At the revPBE+D3 level, CsBiGeS4 in P21/c shows a cell volume per atom of 27.9 Å3/atom. In the lab, it shows a volume of 28.72 Å³/atom (153 K, diffraction).
At the PBE+D3 level, barium zinc diphosphate in P$\bar{1}$, no. 2 shows a cell volume per atom of 13.2 Å3/atom. Experiment gives it a volume of 13.01 Å³/atom (diffraction).
According to PBE0, green phase Y-211 has a cell volume per atom of 13.6 Å3/atom. In experiments on it, the volume is 13.67 Å³/atom (diffraction).
According to AM05, Tl3PS4 in Pnma has a cell volume per atom of 27.7 Å3/atom. When it is measured, the volume is 26.53 Å³/atom (diffraction).
According to r2SCAN+D3, Zn$_3$In$_2$S$_6$ in P3m1, no. 156 has a cell volume per atom of 21.2 Å3/atom. Measurements on Zn3In2S6 (P3m1) find a volume of 22.29 Å³/atom (diffraction).
At the AM05 level, CaPtO3 in Cmcm shows a cell volume per atom of 11.3 Å3/atom. When it is measured, the volume is 11.40 Å³/atom (diffraction).
At the B3LYP level, orthorhombic CZSiS shows a cell volume per atom of 19.2 Å3/atom. Experimentally, it has a volume of 18.26 Å³/atom (296 K, diffraction).
According to vdW-DF-cx, jeppeite (K2Ti6O13) in C2/m has a cell volume per atom of 12.6 Å3/atom. Measurements on K2Ti6O13 (C2/m) find a volume of 12.73 Å³/atom (diffraction).